First-principles data

fcc palladium (110) surface, 11.0 Å slab by DFT (r2SCAN) => work function φ 4.7 eV; vs experiment: work function 5.13 eV ((110) face, Experiment quoted from Yagi et al.)
LaCuAl₃ (100) surface (space group I4mm, #107), 10.6 Å slab by WC => work function φ 3.9 eV
Ti₂NbN₃ (001) surface (space group I4/mmm, #139), 6.4 Å slab by DFT (PBEsol) => work function φ 3.2 eV
GaAlN2 (space group R-3m), (11-20) surface, 4.4 Å film by DFT (LDA) => work function φ 4.8 eV
FePtSi₂ (001) surface (space group P2₁, #4), 14.0 Å slab by revPBE (remark: doubtful) => work function φ 4.8 eV
Ru₂PtNi (110) surface (space group P4mm, #99), 7.6 Å slab by DFT (PBE) => work function φ 5.1 eV
cupric oxide (101) surface (space group P4₂/mmc, #131), 7.7 Å slab by DFT (PBE) => work function φ 5.4 eV; vs experiment: CuO (C2/c): work function 5.34 eV (photoemission)
RhPt (10-10) surface (space group R-3m, #166), 4.7 Å slab by DFT (PBEsol) => work function φ 5.4 eV
InBiPCl (space group R3m, #160), freestanding sheet, 3 ML by r2SCAN+D3(BJ) (remark: doubtful) => work function φ 5.4 eV
Ti₃Pt₃Ge₂Si (11-20) surface (space group P3m1, #156), 4.2 Å slab by DFT (PBE) => work function φ 4.1 eV
NiCdSn₂ (10-10) surface (space group P-3m1, #164), 11.0 Å slab by vdW-DF2 => work function φ 4.2 eV
BeZrB (space group P-6m2), (11-20) surface, 8.5 Å film by DFT (LDA) => work function φ 4.0 eV